Calculated properties

Crystal	Space group	Theory	Result	lab value
SrMn4O9	Pmmn, orthorhombic	r2SCAN meta-GGA	net spin moment 0.86 μ_B/atom	-
CuS	P6_3mc, hexagonal	PET-OMat-S (machine-learned potential)	average volume per atom 17.6 A^3/atom	CuS (P63/mmc): volume 17.01 Å³/atom (diffraction)